Calculated properties

Formula	Space group	Case	Theory	Mean atomic volume [Å3/atom]	experiment
AsBiNbTa	Pc, no. 7	-	optB88-vdW	21.0	-
Hg$_6$S$_3$SeTe$_2$	P3m1, no. 156	-	r2SCAN+rVV10	29.0	-
AlO$_4$W	Cmmm, no. 65	+1.2% biaxial strain in the (010) plane	hybrid DFT (HSE06)	10.0	unstrained AlO4W (C2/m): volume 9.78 Å³/atom (diffraction)
ordered BaHf$_{0.5}$Zr$_{0.5}$O$_3$	P4/mmm, no. 123	-1.6% biaxial strain in the (001) plane	DFT (r2SCAN)	14.3	-
ZrCu5Ga	P4/mmm	-	DFT (r2SCAN)	14.5	-
ordered Mo$_{0.25}$W$_{0.75}$S$_3$	P4, no. 75	-	r2SCAN+D3(BJ)	23.9	-
La$_3$LuS$_6$	P3m1, no. 156	-	DFT-PBEsol	24.5	-
Ru$_2$TaW$_2$	I4/mmm, no. 139	-	r2SCAN+SOC	15.7	-
CSScY	P6$_3$mc, no. 186	-	PET-MAD-S 1.6 (machine-learned potential)	17.4	-
AlGaO$_2$S$_2$Zn	C2, no. 5	+2% biaxial strain in the (001) plane	MACE-MPA-0 (machine-learned potential)	17.2	-
CuGa$_3$Mg$_2$	Pmm2, no. 25	-	DFT (r2SCAN)	17.0	-
BaMgC4	Cmmm	-	DFT (r2SCAN)	19.7	-
ordered MgSe$_{0.2}$Te$_{0.8}$	I-4m2, no. 119	-2% biaxial strain in the (001) plane	SCAN	31.5	-
Al$_4$CdRu$_3$	Pmmm, no. 47	-	DFT (r2SCAN)	14.1	-
PuCl3	P63/m	-	DFT (r2SCAN)	25.3	volume 24.99 Å³/atom (diffraction)
layered perovskite F$_4$MgRb$_2$	-	+1% uniaxial strain along [100]	MACE-MPA-0 (machine-learned potential)	17.2	-
LiFeF4	Cmmm	+1.6% uniaxial strain along [100]	hybrid DFT (HSE06)	11.2	-
AlBNP	P3m1	-2% uniaxial strain along [1-100]	DFT-PBEsol	11.3	-
ordered Sr$_{0.8}$Ba$_{0.2}$S	I4/mmm, no. 139	-	WC	28.0	-
ClH$_2$Tl$_3$	Immm, no. 71	at 1.5 GPa	DFT (LDA)	19.3	-
B1 scandium mononitride	-	+3% biaxial strain in the (110) plane	LAK	12.3	unstrained ScN (Fm-3m): volume 11.39 Å³/atom (diffraction)
ordered In$_{0.4}$Ga$_{0.6}$As$_{0.8}$Sb$_{0.2}$	R3m, no. 160	+2% biaxial strain in the (0001) plane	DFT (r2SCAN)	27.1	-
Ni3Ge	P63/mmc	-	DFT-PBEsol	11.0	-
Mo$_3$Nb$_2$Ti	Cmm2, no. 35	+3.6% biaxial strain in the (100) plane	hybrid DFT (HSE06)	17.1	-